Computed values

In3GaAs4 (Amm2), Ge substituting for Ga, 1 in 4 / vdW-DF3-opt2 (remark: doubtful: it includes the strain energy of another functional's geometry) / substitution energy 0.9 eV
U2RhC2 (001) surface (I4/mmm), 6.2 Å film / PBEsol+SOC / density of states within about 0.2 eV of the Fermi level 2.217 states/eV per atom / largest spin moment on one atom 1.001 μB / largest orbital moment on one atom, in size 1.179 μB
BiTaO4 (P-1), Ir incorporated on the Ta sublattice (site 1 of 2), 1 in 4 / HSE12 (remark: doubtful) / calculated widest gap near the Fermi level 2.056 eV [experiment: undoped BiTaO4 (P-1): band gap = 3.06 eV (powder, UV-vis diffuse reflectance)]
RbKAuSb (Amm2), Sn incorporated on the Sb sublattice (10-fold site), 1 in 8 / r2SCAN / lattice constant a 6.852 Å / lattice constant b 10.76 Å / lattice constant c 7.902 Å / mean distance from the doped site to its 2 nearest neighbours 2.654 Å / change in volume per atom 0.797 %
Sr2Ca2Mg (100) surface (I4/mmm), 8.3 Å film / PBEsol / density of states within about 0.2 eV of the Fermi level 1.460 states/eV per atom
BaSr2Mg (P4mm) / HSE06 / calculated band gap 0.0 eV
Ti2VMo2 (R-3m), (0001) surface, 9.0 Å film / MACE-MPA-0 (machine-learned potential) / surface energy 2.3 J/m²
Ti5Si (R32) / r2SCAN / calculated band gap 0.0 eV
BeV2O6 (C2) / PBEsol / energy of formation -2.4 eV per atom
NiCuAl4 (10-10) surface (P-3m1), 4.9 Å film / r2SCAN / density of states within about 0.2 eV of the Fermi level 0.439 states/eV per atom
HfVGa, (100) film, about 9 Å thick (on the ordered crystal's own axes), with Si for the outermost Ga / r2SCAN (remark: doubtful) / density of states within about 0.2 eV of the Fermi level 0.739 states/eV per atom / spin polarisation near the Fermi level 10.22 % / largest spin moment on one atom 1.631 μB
MgTaRh2 (I4/mmm), (100) surface, 6.3 Å film / rev-vdW-DF2 / work function 4.7 eV